DFT results

* SnSi2O6 [C2], at a pressure of 16 GPa: LDA cell volume per atom 10 Å³/atom
* B2 CdAu [Pm-3m]: GGA-PBE formation energy from the elements -0.2 eV per atom; vs expt.: formation enthalpy -37.8 kJ/mol
* WMoS4, two-dimensional crystal, +2% uniaxial strain along the shortest lattice vector: HSE06@PBE computed bandgap 2.3 eV
* ZrMoN2 [P-6m2], (0001) in-plane biaxial strain of -0.75%: GGA-PBE electronic DOS in a window of about ±0.2 eV centered on the Fermi energy 0.247 states/eV per atom, energy difference ΔE with respect to the unstrained lattice 2.247 meV per atom, direction-averaged in-plane stress σ_ip (positive for tension) -4.328 GPa
* NbS2Cl2 [C2/m], under uniaxial strain of -3.6% in the [001] direction, other dimensions fixed: GGA-PBE computed min. direct gap 1.296 eV
* Li3Bi2PS6 [P-3m1]: SevenNet-l3i5 (machine-learned potential) cell volume per atom 20 Å³/atom
* GaAl2P3 [P3m1]: r2SCAN+D3(BJ) cell volume per atom 20 Å³/atom
* ZnS (zinc sulfide) [P63/mmc]: GGA-PBE relative energy E_rel vs. the P63mc (form 1) polymorph 335.5 meV per atom
* Pb3Si [P-6m2]: r²SCAN computed bandgap 0.0 eV
* Ta2VC3 [Immm]: LDA electronic DOS in a window of about ±0.2 eV centered on the Fermi energy 0.415 states/eV per atom
* MgCd3Te4 [P3m1], +1% uniaxial deformation along [11-20]: GGA-PBE energy difference ΔE with respect to the unstrained lattice 0.362 meV per atom, longitudinal stress in uniaxial tension (+) or compression (−) 0.360 GPa
* MoTaAs3 [C2/m]: PW91 (remark: doubtful: it includes the strain energy of another functional's geometry) formation energy from the elements -0.3 eV per atom